r2SCAN+SOC run on diplatinum silicide (P4/nmm) finished: cell volume per atom = 15.0 Å3/atom [experiment: Pt2Si (I4/mmm): volume = 15.49 Å³/atom (diffraction)]
DFT-PBEsol run on HfZrCo₂As₂ (P4̄m2) finished: cell volume per atom = 15.9 Å3/atom
MS0 run on TaNb₂Mo₅ (I4/mmm) finished: cell volume per atom = 16.3 Å3/atom
hybrid DFT (HSE06) run on Ta₂WSiC₄ (P3m1), +1.6% (0001) biaxial strain finished: cell volume per atom = 13.0 Å3/atom
DFT (r2SCAN) run on Cs₂Al₂N₂S (C2/m) finished: cell volume per atom = 20.8 Å3/atom
DFT-PBEsol run on LiCdAs (P63mc) finished: cell volume per atom = 19.9 Å3/atom
DFT-PBEsol run on ordered RuAl₀.₇₅Ga₀.₂₅ (Im3̄m) finished: cell volume per atom = 13.2 Å3/atom
hybrid DFT (HSE06) run on TaNb₃AsP₃ (Pmm2) finished: cell volume per atom = 16.0 Å3/atom
MACE-MPA-0 (machine-learned potential) run on Ni₃PdGa₈ (Pm3̄m) finished: cell volume per atom = 16.1 Å3/atom
PET-OMat-S+D3(BJ) (machine-learned potential) run on TiGeO₄ (I4₁/a) finished: cell volume per atom = 9.6 Å3/atom
DFT-PBEsol run on Ta₄C (I4₁/amd) finished: cell volume per atom = 15.4 Å3/atom
rVV10 run on ScClIBr (C2) finished: cell volume per atom = 32.5 Å3/atom
vdW-DF-C09 run on Cs₄In₄PoTe₃ (I4mm) finished: cell volume per atom = 41.7 Å3/atom
r2SCAN+rVV10 run on CaFeBiHfO₆ (R3) (remark: not the ground state) finished: cell volume per atom = 13.2 Å3/atom
DFT (r2SCAN) run on monoclinic silver carbonate finished: cell volume per atom = 12.5 Å3/atom [experiment: volume = 12.57 Å³/atom (diffraction)]
MACE-MPA-0 (machine-learned potential) run on CaTlO₆I (P312) finished: cell volume per atom = 14.7 Å3/atom
r2SCAN-L run on SrPdSb (P6̄m2), uniaxial [11̄00] strain of +1% finished: cell volume per atom = 27.3 Å3/atom
DFT-PBEsol run on Zn₃CdAl₂P₂N₈ (P1) finished: cell volume per atom = 10.8 Å3/atom
DFT-PBEsol run on YPt₂Ge₂ (I4/mmm) finished: cell volume per atom = 18.2 Å3/atom
PET-MAD-S 1.6 (machine-learned potential) run on InAl₂N₃ (P3̄m1) finished: cell volume per atom = 9.7 Å3/atom
mBEEF run on CsH₂I (Pmmn) finished: cell volume per atom = 33.7 Å3/atom
MACE-MPA-0+D3(BJ) (machine-learned potential) run on SrLaNO (R3m) finished: cell volume per atom = 17.8 Å3/atom
PET-OMat-S (machine-learned potential) run on Cu2AuIn2 (P3m1) finished: cell volume per atom = 18.5 Å3/atom
DFT-PBEsol run on ZrTi₂O (Cmmm) finished: cell volume per atom = 14.4 Å3/atom
GFN1-xTB (tight binding) run on ordered Sn₀.₁₂₅Ge₀.₆₂₅Si₀.₂₅ (Cmm2), +4.5% (001) biaxial strain finished: cell volume per atom = 25.5 Å3/atom
DFT (r2SCAN) run on Si₂S₃O (C2) finished: cell volume per atom = 20.6 Å3/atom
hybrid DFT (HSE06) run on Hf3TaC (Pm-3m) finished: cell volume per atom = 18.2 Å3/atom
BEEF-vdW run on selenium disulfide (C2), uniaxial [010] strain of +1.5% (remark: doubtful: it relaxed to a cell whose proportions differ from the given one's by over 8%) finished: cell volume per atom = 32.4 Å3/atom
hybrid DFT (HSE06) run on Au₂In₂S₃Se (C2) finished: cell volume per atom = 26.2 Å3/atom
DFT-PBEsol run on Cs₃WO₃F₃ (R3) finished: cell volume per atom = 21.2 Å3/atom
SevenNet-0 (machine-learned potential) run on CaZn₂Al₂ (I4/mmm) finished: cell volume per atom = 19.6 Å3/atom
DFT (r2SCAN) run on ordered Mg₀.₂₅Cd₀.₇₅Se (R3m) finished: cell volume per atom = 28.2 Å3/atom